formula & space group & case & theory & calculated band gap [eV] & measured \\
\hline
ordered PbS$_{0.5}$Te$_{0.5}$ & No. 123 & - & HSE06 & 0.50 & - \\
Nb$_6$Sn$_2$As & No. 189 & - & HSE06 & 0.00 & - \\
Ta$_3$Nb$_2$Fe & No. 65 & spin-unpolarized & HSE06 & 0.00 & - \\
Pb2SeTe & Fd-3m & - & evGW@r²SCAN & 0.93 & PbSe0.5Te0.5 (alloy, Fm-3m): band gap = 0.3 eV (300 K, optical gap) \\
PtNiAl2 & P4/mmm & - & SCAN & 0.00 & - \\
Cd$_4$Pd$_2$GaAl & No. 187 & biaxial ε$_∥$ = -1.2%, (0001) plane & HSE06 & 0.00 & - \\
Ti$_2$PdNiSi$_4$ & No. 6 & -3.6% uniaxial deformation along [010], cell otherwise fixed & r²SCAN+rVV10 & 0.00 & - \\
PtPd$_2$Ge$_4$ & No. 166 & - & PBEsol & 0.00 & - \\